PBEsol predicts that In3P2Sb in C2221 has an E_form of -0.13 eV atom⁻¹.
MS2 gives Mg2CrMoO8 in I-4m2 (remark: doubtful: it includes the strain energy of another functional's geometry) an E_form of -2.12 eV atom⁻¹.
rev-vdW-DF2 predicts that NbTiS4 in P-6m2 has an E_form of -1.27 eV atom⁻¹.
PET-OMat-S (machine-learned potential) predicts that MgCu2 in I4/mmm has an E_form of -0.06 eV atom⁻¹. Experimentally, MgCu2 (Fd-3m) has a formation enthalpy of -0.12 eV per atom (by solution calorimetry in liquid aluminium).
PBE predicts that an ultrathin sheet of tungsten ditelluride (remark: doubtful) has an E_form of -0.06 eV atom⁻¹.
PBE gives Nb2WRuO8 in Cmm2 an E_form of -2.08 eV atom⁻¹.
MACE-MPA-0+D3(BJ) (machine-learned potential) predicts that LiBiBr4 in C2/m has an E_form of -1.29 eV atom⁻¹.
SevenNet-l3i5 (machine-learned potential) gives Fe2RuNi in P2/m an E_form of 0.07 eV atom⁻¹.
MACE-MPA-0 (machine-learned potential) predicts that tin monoxide in Cmc21 (remark: doubtful: it includes the strain energy of another functional's geometry) has an E_form of -1.28 eV atom⁻¹. In experiments on SnO (P4/nmm), the formation enthalpy is -285 kJ/mol (298 K).
PBEsol predicts that a sheet of ZnGeI4 has an E_form of -0.61 eV atom⁻¹.
RPBE predicts that InGaAlSb3 in Cm (starting from monoclinic Cm structure 2) (remark: doubtful: it includes the strain energy of another functional's geometry) has an E_form of -0.16 eV atom⁻¹.
PBEsol gives SiGe in P-6m2 an E_form of 0.02 eV atom⁻¹.
PBE predicts that Ti12In2TlSn in P-6m2 (remark: doubtful: it includes the strain energy of another functional's geometry) has an E_form of -0.12 eV atom⁻¹.
RPBE predicts that Ag3Cu3Pb2 in Pmm2 (remark: doubtful: it includes the strain energy of another functional's geometry) has an E_form of 0.25 eV atom⁻¹.
SCAN gives Hf6CoNi3Si6 in Cm (remark: doubtful: it includes the strain energy of another functional's geometry) an E_form of -0.87 eV atom⁻¹.
PBEsol gives BAlAsSb in P3m1 an E_form of 0.35 eV atom⁻¹.